BeAlSiO4(OH) (P21/c) | PBE+D3 (remark: of the electrons alone, at long wavelengths) | refractive index 1.70 | birefringence 0.0200; vs expt.: refractive index = 1.65 (euclase, at 589 nm, single value listed), size of the birefringence = 0.02 (euclase, at 589 nm)
bismuthinite (Bi2S3) (Pnma, #62) | r²SCAN+D3 (remark: of the electrons alone, at long wavelengths) | refractive index 3.44 | birefringence 0.533
orthoferrite TmFeO3 | RPBE (remark: of the electrons alone, at long wavelengths) | refractive index 3.18 | birefringence 0.186
melilite-type Ca2ZnSi2O7 | PBEsol (remark: of the electrons alone, at long wavelengths) | refractive index 1.76 | birefringence 0.0105; vs expt.: refractive index = 1.6624 (hardystonite, at 589 nm, along c)
KClO4 (Pnma, #62), crystal structure from r2SCAN with D4 dispersion | r2SCAN (remark: of the electrons alone, at long wavelengths) | refractive index 1.49 | birefringence 0.00397; vs expt.: refractive index = 1.4724 (at 589 nm, tabulated value at the sodium D line)
Bi2O2Se (I4/mmm, #139) | LDA (remark: of the electrons alone, at long wavelengths) | refractive index 3.59 | birefringence 0.523
GaSb | r2SCAN (remark: of the electrons alone, at long wavelengths) | refractive index 3.95 | birefringence 0.000; vs expt.: refractive index = 3.82 (zincblende, 298 K)
cubic In2O3 | HSE06+D3 (remark: of the electrons alone, at long wavelengths) | refractive index 1.99 | birefringence 0.000; vs expt.: refractive index = 2.043 (single crystal, at 800 nm)